Computed values

compound & space group & system & functional & remark & volume [Å³/atom] & lab value \\
\hline
CSe2 & P4_2/mnm & - & r²SCAN+D3(BJ) & - & 30.9 & - \\
Y3InAlN5 & R3m & - & DFT (r2SCAN) & - & 13.0 & - \\
C9H8BrNO2 & P-1 & at p = 2 GPa & rVV10 & - & 9.2 & C9H8BrNO2 (P-1) at ambient pressure: volume 11.08 Å³/atom (296 K, diffraction) \\
Ba2ZnMoO6 & Fm-3m & - & DFT (PBEsol) & - & 13.1 & - \\
Zn3Bi2 & P-3m1 & - & DFT (r2SCAN) & - & 24.1 & - \\
MgSc2Zr & P4/mmm & - & SevenNet-l3i5 (machine-learned potential) & doubtful: it relaxed to a cell whose proportions differ from the given one's by over 8% & 24.8 & - \\
Pt3Fe2Ni2 & Imm2 & at p = 15 GPa & PET-OMat-S (machine-learned potential) & - & 12.1 & - \\
PdCo2RhO6 & R3 & R3 configuration, 50% heteroatomic pairs & CHGNet 0.3.0 (machine-learned potential) & - & 10.7 & - \\